BiGaO3 (R3c) by r2SCAN (remark: without LO-TO splitting) → top zone-centre optical mode 690 cm^-1
GeSb4SiO7(BO3)2 (P1) by HSE06, of the electrons alone, at long wavelengths → birefringence magnitude 0.135, index of refraction 1.542
PdAu intermetallic (I41/amd) by r2SCAN → formation energy from the elements -0.11 eV/atom
yttrium copper oxide (Y2Cu2O5) (Pna21), temperature: 300 by Boltzmann equation in PET-OMat, on a structure that the potential relaxed and DFT didn't → MLIP-BTE average phonon linewidth normalized by frequency at 300 K 2.03 %, off-diagonal fraction κOD/κL at 300 K (phonon Boltzmann transport, MLFF) 7.15 %, fractional four-phonon scattering rate Γ4/Γ_tot of heat-carrying phonons at 300 K from the Boltzmann transport equation (BTE) using an ML interatomic potential 5.5 %, phonon mean free path at 50% cumulative lattice thermal conductivity at 300 K (BTE, machine-learning potential) 68.4 nm
beryllium arsenide (BeAs2) (I41/amd), temperature: 300 by Boltzmann equation in PET-MAD, on a structure that the potential relaxed and DFT didn't → directionally averaged lattice contribution to the thermal conductivity at 300 K (MLFF + BTE) 72.87 W/m·K, highest principal lattice thermal conductivity at 300 K from the Peierls–Boltzmann equation with a machine-learned force field 89.56 W/m·K, lattice thermal conductivity along the least conductive direction at 300 K (BTE, machine-learned potential) 39.49 W/m·K, κL,max/κL,min at 300 K (MLIP, BTE) 2.27, mean lattice contribution to the thermal conductivity at 300 K with all elements monoisotopic (Boltzmann equation, machine-learnt potential) 72.87 W/m·K, MLIP-BTE average phonon linewidth normalized by frequency at 300 K 0.31 %
magnesium hafnium nitride (Mg4HfN4) (P-43m) by r2SCAN, averaged at 300 K, over all directions → mean hole effective mass mh* 1.83 m_e
ScZr2B4N (R3m), spin-orbit: if heavy by r2SCAN → r2SCAN resistivity of a square wire of width 8 nm at 300 K, including any spin-orbit correction 40.8 uOhm cm
CoSnNb2O8 (Pmna) by a learned potential, harmonic, on a structure that the potential relaxed and DFT didn't → lowest zone-center optical phonon frequency (MLIP, imaginary shown as negative) 45 cm^-1, highest Γ-point phonon frequency without LO-TO splitting (machine-learning potential) 833 cm^-1, lowest phonon frequency at cell-doubling wavevectors from a machine-learning potential (negative if imaginary) 39 cm^-1, MLIP minimum phonon frequency ω_min (negative if imaginary, otherwise 0) 0 cm^-1, highest phonon frequency from a machine-learned interatomic potential 852 cm^-1, mean phonon frequency ⟨ω⟩ (MLIP) 378 cm^-1
delafossite CuFeO2 (R-3m), start: r²SCAN+U by spin-polarised G0W0 from r2SCAN+U (with r2SCAN+U's spin-orbit coupling added) → energy of the lowest empty d state above the CBM (G0W0 on r2SCAN+U, with SOC) 0.00 eV
ZnCN2 (I-42d) by r2SCAN+rVV10 → compression modulus 81 GPa
MgAl2SiP4 (I-4), (110) slab by r2SCAN+rVV10 → surface energy 1.24 J/m^2
Sb2Te2S (R3m) by r2SCAN+rVV10 → formation energy from the elements -0.14 eV/atom
Al5O6(NO2)(OH)2 (P-1), element: N by BSE on r2SCAN → energy of the first N K-edge peak below the conduction band minimum (BSE) 7.2 eV, X-ray linear dichroism (XLD) at the nitrogen K edge 22.02 Mb
TiBi (P4/nmm) by r2SCAN+D4 → volume 24.6 Å^3/atom
Li2BeSiS4 (I-4), temperature: 300 by Boltzmann equation in PET-MAD, on a structure that the potential relaxed and DFT didn't → directionally averaged lattice contribution to the thermal conductivity at 300 K (MLFF + BTE) 14.92 W/m·K, highest principal lattice thermal conductivity at 300 K from the Peierls–Boltzmann equation with a machine-learned force field 16.14 W/m·K, lattice thermal conductivity along the least conductive direction at 300 K (BTE, machine-learned potential) 14.30 W/m·K, κL,max/κL,min at 300 K (MLIP, BTE) 1.13, mean lattice contribution to the thermal conductivity at 300 K with all elements monoisotopic (Boltzmann equation, machine-learnt potential) 15.16 W/m·K, MLIP-BTE average phonon linewidth normalized by frequency at 300 K 0.94 %
lithium molybdenum oxide (LiMoO3) (R3c) by r2SCAN, from the optical spectrum → ħω_p (Drude) 4.59 eV
samarium iron oxide (SmFeO3) (R3c) by HSE06, on the structure from r2SCAN+U → optical dielectric constant 5.09
HfTiN2 (I41/amd), spin-orbit: if heavy by Eliashberg theory (on r2SCAN's linear response, with PBEsol's spin-orbit correction) → isotropic Eliashberg Tc 15.2 K, anisotropic Eliashberg Tc (r2SCAN, with any spin-orbit correction) 15.5 K, dimensionless e-ph coupling constant 0.98, logarithmic average phonon frequency ω_log in r2SCAN, including any spin-orbit correction 23.8 meV, electronic heat capacity coefficient calculated with r2SCAN, after any correction for spin-orbit interaction 7.10 mJ/(mol K²), r2SCAN London penetration depth λL in the clean limit, including any SOC correction 38 nm
potassium fluoride (K2F) (P-3m1), (01-12) slab by r2SCAN → surface energy 0.14 J/m^2
Ge3P5 (C2/m), (101) slab by r2SCAN → surface energy 0.09 J/m^2
KMoF7 (R3), (11-20) surface by r2SCAN+rVV10 → surface energy 0.21 J/m^2
magnesium manganese copper antimonide (Mg2MnCu3Sb3) (Imm2), double counting: following, bands: r2scan, kelvin: 600 by r2SCAN+DMFT at 600 K with no U on the anions (remark: with mostly assumed scattering) → thermoelectric power factor S²σ of the paramagnetic phase at 600 K from DMFT 0.3 μW/(cm K²), paramagnetic DMFT electronic thermal conductivity at 600 K 5.8 W/m·K
Re3Mn intermetallic (P63/mmc) by r2SCAN → shear modulus μ 109 GPa, elastic modulus 292 GPa
tantalum vanadium oxide (TaVO5) (P21/c) by r2SCAN+U → optical dielectric constant 4.44
cadmium zinc oxide (Cd2ZnO3) (Imm2) by r2SCAN → compression modulus 119 GPa
ordered Ga0.75Al0.25N (Pmn21) by G0W0 with spin-orbit coupling → computed band gap 4.19 eV; vs experimental value: Ga0.75Al0.25N (alloy, P63mc): band gap = 3.95 eV (film, 106 nm, 300 K, spectroscopic ellipsometry)
titanium oxide (TiO2) (Fd-3m) by HSE06 → Nv*K* (electrons, HSE06) 1.9, HSE06 electron effective mass along the lightest direction 1.04 m_e, HSE06 electron effective mass along the heaviest direction 1.04 m_e, smallest HSE06 direct gap between the first and second conduction bands near the band edge 0.00 eV, assured electron complexity factor (HSE06) 1.9, assured m*_DOS,e (HSE06) 1.62 m_e
lanthanum yttrium nitride (LaYN2) (R-3m) by HSE06 → computed band gap 1.03 eV
Ir3Ge2Te (Pnma), (011) slab by r2SCAN+rVV10 → surface energy 1.38 J/m^2
gallium tin vanadium oxide (GaSnVO5) (P-1), temperature: 300 by Boltzmann equation in the hybrid HSE06 (remark: without scattering by spins) → HSE06-BTE ⟨κl⟩ at 300 K 18.21 W/m·K, lowest principal lattice thermal conductivity κ_lat at T = 300 K with the HSE06 hybrid functional 7.60 W/m·K, κL,max/κL,min (HSE06, 300 K) 4.4
zinc cobalt aluminum oxide (ZnCoAl4O8) (F-43m) by r2SCAN+U → compression modulus 212 GPa
PbCoSiO4 (P63), temperature: 300 by Boltzmann equation in the hybrid HSE06 (remark: without scattering by spins) → HSE06-BTE ⟨κl⟩ at 300 K 1.04 W/m·K, smallest principal value of the HSE06 BTE lattice thermal conductivity tensor at 300 K 1.03 W/m·K, anisotropy factor κ_lat(max)/κ_lat(min) at T = 300 K from the BTE with the HSE06 hybrid functional 1.03